Calculated properties

We ran r2SCAN on CaCd<sub>2</sub>Ag<sub>2</sub> (No. 139) and found that its formation energy is -0.2 eV/atom.
We ran SCAN on Ti2Ta2Ru (I4/mmm) (remark: doubtful: it includes the strain energy of another functional's geometry) and found that its formation energy is -0.3 eV/atom.
We ran HSE06 on MoWSe<sub>2</sub>Te<sub>2</sub> (No. 156) (remark: doubtful: it includes the strain energy of another functional's geometry) and found that its formation energy is -0.4 eV/atom.
When BaPt2 (Fd-3m) is calculated with HSE06 (remark: doubtful: it includes the strain energy of another functional's geometry), the formation energy is -0.9 eV/atom.
When LaN (No. 194) is calculated with RPA@r2SCAN, the formation energy is -1.0 eV/atom. Measurements on LaN (Fm-3m) find a formation enthalpy of -72 kcal/mol (298 K).
When TiMoSe<sub>2</sub>Te<sub>2</sub> (No. 187) is calculated with rVV10, the formation energy is -0.5 eV/atom.
We ran HSE06 on TaV<sub>2</sub>N (No. 12) (remark: doubtful: it includes the strain energy of another functional's geometry) and found that its formation energy is -0.9 eV/atom.
We ran r2SCAN+D3(BJ) on Zr3TiF8 (R3m) and found that its formation energy is -3.1 eV/atom.
When BeCdSSe (No. 25) is calculated with PBEsol, the formation energy is -0.7 eV/atom.
When MoPdZn<sub>2</sub> (No. 123) is calculated with PET-OMat-S (machine-learned potential), the formation energy is -0.2 eV/atom.
When SnGe (Cm) is calculated with optB86b-vdW, the formation energy is 0.2 eV/atom.
We ran HSE06 on B11 TiAg (P4/nmm) and found that its formation energy is -0.1 eV/atom. Measurements on it find a formation enthalpy of -3.199 kJ/mol (powder, direct synthesis calorimetry).